First-principles data

Calculations on a neutral Br vacancy (V(Br)) in a sheet of Ac₂SiBr₂ (cell size N_atoms = 35) with HISS (remark: doubtful: the k-mesh, or the interpolation on it, may be too coarse) yield a calculated largest Eg near the Fermi energy of 0.761 eV. With r2SCAN+D3(BJ)+SOC, we obtain for CdI2-type SiS2 (P-3m1) a calculated largest Eg near the Fermi energy of 1.726 eV and a calculated energy of the lowest unoccupied state relative to the highest occupied state of 1.726 eV. Measurements on ZnAs2 (P21/c) find a band gap of 0.92 eV. Calculations on ZnAs₂ (P2₁/c) with HSE06 yield a calculated largest Eg near the Fermi energy of 0.929 eV and a calculated energy of the lowest unoccupied state relative to the highest occupied state of 0.929 eV. Calculations on a neutral Sb-on-In antisite defect (Sb(In)) in In₂Al₅Sb₇ (I4̄m2) (cell size N_atoms = 28) with r2SCAN yield a calculated largest Eg near the Fermi energy of 0.331 eV and a calculated energy of the lowest unoccupied state relative to the highest occupied state of 0.331 eV. With TASK, we obtain for an I substitutional on S (I(S)) (next to 1 Bi and 2 Sc) in ScBi₂S₄Cl (C2/m) (1-in-12 replacement) a calculated largest Eg near the Fermi energy of 2.251 eV and a calculated energy of the lowest unoccupied state relative to the highest occupied state of 0.000 eV. Experimentally, undoped HfS3 (ZrSe3 type, P21/m) has an optical gap of 2.8 eV (optical absorption). With r2SCAN+rVV10, we obtain for a Ni substitutional on S (Ni(S)) (site 3 of 3) in HfS₃ (P2₁/m) (8.33% Ni substitution) a calculated largest Eg near the Fermi energy of 0.914 eV and a calculated energy of the lowest unoccupied state relative to the highest occupied state of 0.914 eV. With HSE06, we obtain for a Fe substitutional on Pd (Fe(Pd)) (site 2 of 2) in Na₂Pd₃O₄ (Immm) (1-in-12 replacement) (remark: doubtful: the run may have ended in a false, metastable or unconverged electronic or spin state) a calculated largest Eg near the Fermi energy of 1.799 eV, a calculated energy of the lowest unoccupied state relative to the highest occupied state of 1.799 eV, a cell spin magnetic moment of 2 μB and a highest spin magnetic moment among all atomic sites of 1.917 μB. With mBJ, we obtain for monoclinic LaTaO4 (P21/c) a calculated largest Eg near the Fermi energy of 4.589 eV and a calculated energy of the lowest unoccupied state relative to the highest occupied state of 4.589 eV. With HSE06, we obtain for a Ge substitutional on Sn (Ge(Sn)) in In₂SnTe (I4̄2d) (1-in-8 replacement) a calculated largest Eg near the Fermi energy of 0.210 eV and a calculated energy of the lowest unoccupied state relative to the highest occupied state of 0.210 eV. Calculations on Cs substituting for Rb in Rb2PdI6 (Fm-3m) (1 in 8) with r2SCANh yield a calculated largest Eg near the Fermi energy of 0.581 eV and a calculated energy of the lowest unoccupied state relative to the highest occupied state of 0.581 eV. With B3LYP+SOC, we obtain for Ca4BiTe2Br (I4/mmm) a calculated largest Eg near the Fermi energy of 2.118 eV and a calculated energy of the lowest unoccupied state relative to the highest occupied state of 2.118 eV. Experimentally, undoped BeO (wurtzite, P63mc) has a band gap of 10.6 eV. With DD-RSH-CAM, we obtain for a N substitutional on O (N(O)) in zinc-blende BeO (1-in-27 replacement) a calculated largest Eg near the Fermi energy of 5.779 eV, a calculated energy of the lowest unoccupied state relative to the highest occupied state of 3.561 eV, a cell spin magnetic moment of 1 μB and a highest spin magnetic moment among all atomic sites of 0.559 μB. With PBEsol0, we obtain for In₅Ga₃Se₇S (P1) a calculated largest Eg near the Fermi energy of 1.914 eV and a calculated energy of the lowest unoccupied state relative to the highest occupied state of 1.914 eV. Experiment gives undoped Al2O3 (phase not stated) a band gap of 8.85 eV (perpendicular orientation). With GW (G0W0@r2SCAN), we obtain for a Mo substitutional on Al (Mo(Al)) in Rh2O3(II)-type Al₂O₃ (6.25% Mo substitution) a calculated largest Eg near the Fermi energy of 4.539 eV and a calculated energy of the lowest unoccupied state relative to the highest occupied state of 4.539 eV. With HSE06, we obtain for In₂Ga₃Al₂N₇ (Cm) a calculated largest Eg near the Fermi energy of 2.320 eV and a calculated energy of the lowest unoccupied state relative to the highest occupied state of 2.320 eV. Calculations on Hf substituting for Nb in VNbO4 (Pmma) (1 in 4) with HSE06 (remark: doubtful) yield a calculated largest Eg near the Fermi energy of 1.201 eV. Measurements on WS2 (P63/mmc) find a band gap of 1.35 eV (indirect, bulk). With HSE06+D3(BJ), we obtain for tungstenite (WS₂) (P6₃/mmc) a calculated largest Eg near the Fermi energy of 1.560 eV and a calculated energy of the lowest unoccupied state relative to the highest occupied state of 1.560 eV. Experiment gives undoped SiO2 (P42/mnm) an optical gap of 8.75 eV (single crystal, 290 K, optical absorption threshold). With HSE06, we obtain for H substituting for O in stishovite (SiO2) (P42/mnm) (6.25% H) a calculated largest Eg near the Fermi energy of 4.841 eV, a calculated energy of the lowest unoccupied state relative to the highest occupied state of 1.607 eV, a cell spin magnetic moment of 1 μB and a highest spin magnetic moment among all atomic sites of 0.207 μB. Calculations on a neutral Te vacancy (4-fold site) in K2Te5 (C2/m) (28-atom cell) with mBJ yield a calculated largest Eg near the Fermi energy of 0.623 eV and a calculated energy of the lowest unoccupied state relative to the highest occupied state of 0.000 eV. Calculations on TiMnO₄ (P2₁/c) with HSE06 yield a calculated largest Eg near the Fermi energy of 2.144 eV, a calculated energy of the lowest unoccupied state relative to the highest occupied state of 2.144 eV and a highest spin magnetic moment among all atomic sites of 2.702 μB. With r2SCAN+D3(BJ)-ATM, we obtain for a neutral K vacancy (V(K)) (site 2 of 2) in CsRbK₂Cl₄ (P2/m) (cell size N_atoms = 32) a calculated largest Eg near the Fermi energy of 5.609 eV and a calculated energy of the lowest unoccupied state relative to the highest occupied state of 0.000 eV. Calculations on a neutral Te vacancy in Cd3STe2 (Imm2) (30-atom cell) with SCAN+rVV10 yield a calculated largest Eg near the Fermi energy of 1.289 eV and a calculated energy of the lowest unoccupied state relative to the highest occupied state of 1.289 eV. With r2SCAN0, we obtain for an As substitutional on S (As(S)) in Be₃ZnS₂Se₂ (Cmm2) (1-in-8 replacement) (remark: doubtful) a calculated largest Eg near the Fermi energy of 1.829 eV. With HSE06, we obtain for MgGaAlO₄ (C2/m) a calculated largest Eg near the Fermi energy of 5.626 eV and a calculated energy of the lowest unoccupied state relative to the highest occupied state of 5.626 eV.